Simulation summary

Calculations on CdHgSSe [P3m1] with PBEsol+D3 yield a lowest q = 0 optical phonon frequency ν_opt (minus sign if imaginary) of 28.62 cm-1.

With DFT-HSE06, we obtain for CaPbTi2O6 [P4mm] (uniaxial strain ε = +1.5% along [110]) a computed bandgap of 3.0 eV.

Calculations on a 2D slab of SnZnTe2 (biaxially strained in plane by -1.5%) with PET-MAD-S 1.6 (machine-learned potential) (remark: without LO-TO splitting) yield a top zone-centre optical mode of 216 cm-1.

Experimentally, CsAs4F13 (I-4) has a volume of 17.10 Å³/atom (200 K, diffraction). Calculations on CsAs4F13 [I-4] with DFT-r2SCAN yield a volume of 17 Å^3/atom.

In experiments on unstrained NiS (NiAs type, P63/mmc), the density is 5.5 g/cm³. In experiments on unstrained NiS (β, B8, P63/mmc), a = 3.42, c = 5.3 Å. Calculations on alpha-nickel(II) sulfide (uniaxial strain ε = -1% along [1-100]) with DFT-PBEsol yield a unit cell dimension a of 3.386 Å, a unit-cell parameter c of 5.086 Å, a D_calc of 5.920 g/cc, a mean nearest-neighbour distance of 2.326 Å, a distance from sulfur to the closest atom in its first coordination shell of 2.326 Å and a longest S bond length in the first coordination shell of 2.345 Å.

Calculations on Cd2SeTe [P-6m2] (under 1.5 GPa) with DFT-r2SCAN yield a computed bandgap of 0.0 eV.

Calculations on Ni4Ag5Sn3 [P3m1] with DFT-PBEsol yield a computed bandgap of 0.0 eV.

With DFT-PBEsol, we obtain for KScHf2O6 [Amm2] (under 2.5 GPa) a computed lowest direct band-gap energy E_dir of 3.737 eV.

With MS2, we obtain for cubic manganese hexafluorozirconate a max. atomic spin moment ms of 4.506 μ_B.

Experiment gives Ge3N4 (phase not stated) a formation enthalpy of -65.3 kJ/mol (298 K). With DFT-r2SCAN, we obtain for β-germanium nitride (initial symmetry P63/m) (remark: doubtful: it includes the strain energy of another functional's geometry) a heat of formation of -0.1 eV per atom.

With SevenNet-0 (machine-learned potential), we obtain for Zr6Al2CO [C2/m] a Hill-averaged shear modulus GH of 44.71 GPa and an E_VRH of 120.7 GPa.

With DFT (LDA), we obtain for WSiC2 [P63mc] a lowest q = 0 optical phonon frequency ν_opt (minus sign if imaginary) of 59.02 cm-1.

With PBE+D3(BJ), we obtain for CaH2O2 [P-3m1] (under biaxial strain of +1.5% in the (0001) plane, other dimensions fixed) a static dielectric constant ε0 of 9.

With PBE+D3(BJ), we obtain for WPtS2Se2 [P-3m1] a volume of 19 Å^3/atom.

Calculations on B3 aluminum phosphide (ε_biax = -1.6% in the (001) plane) with DFT-PBE yield a volume of 21 Å^3/atom.

With DFT-PBE, we obtain for sodium lutetium sulfide [R-3m] (under +2.4% shear between [1-100] and [11-20]) (remark: doubtful) an electron effective mass of 0.52 m0.